DFT results

GLLB-SC predicts that NaAlTe2 [I4/mcm] (-1.5% biaxial strain in the (001) plane, other dimensions held) has an average electron effective mass of 0.31 m₀.
DFT-PBEsol gives Ca2ZrTiO6 [#123] a volume per atom of 12.5 A^3/atom.
DFT-PBEsol gives Ca6N2PAs [#123] a volume per atom of 20.6 A^3/atom.
rSCAN gives Rb2AgInF6 [#225] a calculated bandgap of 2.21 eV.
DFT-PBEsol predicts that zinc-blende MgO has a ν_VRH of 0.332, a speed of sound (longitudinal, polycrystalline) of 8.095 km/s, a polycrystalline shear wave velocity of 4.062 km/s and a θD from elastic constants of 593.4 K. Experiment gives MgO (Fm-3m) a Poisson's ratio of 0.18 (295 K, Voigt-Reuss-Hill average of measured elastic constants) and a transverse speed of sound of 5.76 km/s (293 K). Experiment gives MgO (periclase, Fm-3m) a Debye temperature of 942 K (298 K, from elastic constants, from room-temperature elastic data). Experiment gives MgO (rock salt, Fm-3m) a longitudinal speed of sound of 9.7 km/s (polycrystal).
DFT-PBE predicts that B1 SiC has a ρ of 3.965 g/cm^3, an average nearest-neighbor distance of 2.033 Å, a cell parameter a of 4.065 Å and a shortest interatomic distance involving Si of 2.033 Å. In the lab, SiC (α (hexagonal), P63mc) shows a density of 3.21 g/cm³.
SevenNet-l3i5 (machine-learned potential) gives CoPtPdNi [#65] (+1.5% uniaxial deformation along [001], cell otherwise fixed) a strain energy of 2.861 meV per atom and a uniaxial stress (+ tensile, − compressive) of 4.400 GPa.
rev-vdW-DF2 gives ScGaAl4N6 [Cm] (remark: doubtful) a harmonic mean of the directional hole effective masses of 1.171 m₀.
rev-vdW-DF2 gives Mo4SSeTe6 [Pm] (+0.75% uniaxial strain along [010]) an average electron effective mass of 0.57 m₀.
PET-OMAD-S (machine-learned potential) predicts that Cd5Se2Te3 [#119] has a volume per atom of 31.7 A^3/atom.
DFT-PBE gives tetragonal perovskite PbTiO3 a min. optical phonon freq. at Γ (imag. as negative) of 94.94 cm-1, a relative permittivity εr (electronic contribution, averaged over directions) of 6.150, a n_avg (long-wavelength limit, mean over directions) of 2.480 and a birefringence Δn (ne − no) of -0.065. Experimentally, PbTiO3 (P4mm) has an electronic permittivity of 6.25 and a refractive index of 2.75 (tetragonal, at 589 nm).
r2SCAN+rVV10 predicts that PtPdSi [F-43m] (-1.5% biaxial strain in the (001) plane) has a N(E) within ~0.2 eV of EF of 0.323 states/eV per atom and an average electron speed at the Fermi level of 8.712 10⁵ m/s.